First-principles data

With revPBE+D3(BJ), we obtain for Cs2PbSnI6 (#123) a volume of 47.9 Å³/atom. Calculations on LiAlC (#216) with DFT (PBEsol) (remark: doubtful) yield a volume of 9.8 Å³/atom. Calculations on Ca2HgSn (#139) with DFT (PBE) yield a volume of 28.5 Å³/atom. With DFT (PBEsol), we obtain for perovskite LaScO3 a volume of 13.1 Å³/atom. Experiment gives it a volume of 13.31 Å³/atom (diffraction). Calculations on Ge with RPBE yield a volume of 25.4 Å³/atom. In experiments on it, the volume is 22.63 Å³/atom (diffraction). With PET-OMat-S (machine-learned potential), we obtain for zinc-blende ZnS (F-43m) a volume of 20.2 Å³/atom. When it is measured, the volume is 19.78 Å³/atom (diffraction). With DFT (PBEsol), we obtain for SnSiS3 (#161) a volume of 25.9 Å³/atom. With EAM (force field), we obtain for Au a volume of 17.0 Å³/atom. Measurements on Au (Fm-3m) find a volume of 16.96 Å³/atom (diffraction). Calculations on MoSBr (#216) with PET-OMat-S (machine-learned potential) yield a volume of 21.5 Å³/atom. With MACE-MPA-0 (machine-learned potential), we obtain for Ti6AlInN2 (#123) a volume of 14.5 Å³/atom. With DFT (PBE), we obtain for BaSr2Ti3O9 (#156) a volume of 12.7 Å³/atom. Calculations on GaScO3 (#8) with r2SCAN+rVV10 yield a volume of 11.6 Å³/atom. With DFT (r2SCAN), we obtain for β-Sn3N4 (P63/m) a volume of 16.7 Å³/atom. With DFT (PBEsol), we obtain for MgAlB4 (#71) a volume of 8.9 Å³/atom. Calculations on ordered W0.5Mo0.5O3 (#4) with PET-OMat-S (machine-learned potential) yield a volume of 14.2 Å³/atom. Calculations on Nb2O5 (P21/m) with optB88-vdW yield a volume of 12.8 Å³/atom. In the lab, Nb2O5 (C2/c) shows a volume of 11.91 Å³/atom (diffraction). Calculations on ordered Cs0.25K0.75F (#221) with PET-MAD-S 1.6+D3(BJ) (machine-learned potential) yield a volume of 21.0 Å³/atom. With rigid-ion Morse (force field), we obtain for MgGe2O5 (#63) a volume of 10.8 Å³/atom. Calculations on Li3TlTeSe2 (#123) with PET-MAD-S 1.6 (machine-learned potential) yield a volume of 26.7 Å³/atom. Calculations on ordered MoS1.5Se0.5 (#12) with PET-OMat-S+D3(BJ) (machine-learned potential) yield a volume of 18.1 Å³/atom. Calculations on Ag2Ni3Sn2 (#8) with MACE-MPA-0 (machine-learned potential) yield a volume of 17.2 Å³/atom. Calculations on B82-Zr2Al (#194) with PET-OMat-S (machine-learned potential) yield a volume of 20.6 Å³/atom. Calculations on K2PbPCl (Cmmm) with SevenNet-l3i5 (machine-learned potential) (remark: doubtful: it relaxed to a cell whose proportions differ from the given one's by over 8%) yield a volume of 34.9 Å³/atom. Calculations on Si-III with Tersoff (force field) yield a volume of 18.3 Å³/atom. Experimentally, it has a volume of 18.26 Å³/atom (diffraction).